DFT results

HSE06+D3 run on L12 FeNi3 finished: energy of formation = -0.24 eV per atom
r2SCAN+D3 run on cubic FeAl in Pm-3m finished: energy of formation = -0.21 eV per atom [expt.: formation enthalpy = -50 kJ/mol, or -0.26 eV/atom (thermochemical measurement)]
HSE06+D3 run on cerussite (PbCO3) in Pnma (remark: D3 may have made this false) finished: energy of formation = -1.42 eV per atom [expt.: formation enthalpy = -699.1 kJ/mol, or -1.449 eV/atom (orthorhombic, 298 K)]
BLYP run on α-Cd3As2 in I4_1/acd finished: energy of formation = -0.14 eV per atom [expt.: formation enthalpy = -9.1 kcal/mol (tetragonal, 298 K)]
GGA-PBEsol run on Heusler Ni2MnIn finished: energy of formation = -0.05 eV per atom [expt.: formation enthalpy = -97.99 kJ/mol (298 K, direct reaction calorimetry)]
LAK run on ZnSb2O6 in P42/mnm finished: energy of formation = -1.62 eV per atom
r2SCAN0 run on L12 Ni3Si finished: energy of formation = -0.27 eV per atom [expt.: formation enthalpy = -149 kJ/mol (298 K)]
r²SCAN run on cubic CsPbCl3 finished: energy of formation = -1.76 eV per atom